Simulation summary

Crystal  Space group  lab value  Method  Average volume per atom [Å^3/atom]
K2MgSiS4  I-4  -  r²SCAN+rVV10  25.0
LuYCo6B4  P6/mmm  -  r²SCAN  10.6
cubic double perovskite BiNaCs$_2$I$_6$  -  -  r²SCAN+rVV10  45.5
MnLiRbO$_2$  No. 115  -  r²SCAN  16.2
RuUB$_4$  No. 65  -  GGA-PBE  10.1
CdRbSb  No. 129  -  r²SCAN+rVV10  33.6
FeNaSe$_2$  No. 43  -  r²SCAN+rVV10  24.4
Lu2NiCd  Fm-3m  -  GGA-PBE  21.4
Pb$_3$Ni$_2$Ca$_{12}$  No. 139  -  r²SCAN  30.8
Fe$_3$Ba$_6$Ge$_5$Te$_5$  No. 166  -  r²SCAN  32.6
CeTa3PtB4  Imm2  -  GGA-PBE  13.2
BiSrRb  No. 129  -  r²SCAN  49.0
Cr$_4$Al$_2$Cs$_3$F$_{21}$  No. 63  -  r²SCAN+rVV10  14.8
RhMnSb  No. 129  RhMnSb (F-43m): volume = 19.34 Å³/atom (diffraction)  GGA-PBE  17.7
TaThN$_3$  No. 62  -  r²SCAN+rVV10  13.0
S$_8$O  No. 2  S8O (Pca21): volume = 23.66 Å³/atom (diffraction)  rev-vdW-DF2  24.0
P  No. 221  P (Cmce): volume = 19.03 Å³/atom (293 K, diffraction)  optB86b-vdW  14.7
BaCdSn  P-62m  -  r²SCAN  32.5
ZrAg$_2$BaS$_4$  No. 23  -  HSE  25.6
DyI3  P-31m  -  rev-vdW-DF2  41.6
LiNdO2  P4/mmm  -  r²SCAN  12.2
Fe$_2$Ca$_7$O$_{10}$  No. 166  -  r²SCAN+U  13.3
CeNaSe$_2$  No. 166  -  GGA-PBE  28.2
NiTaSi  No. 62  -  r²SCAN  13.2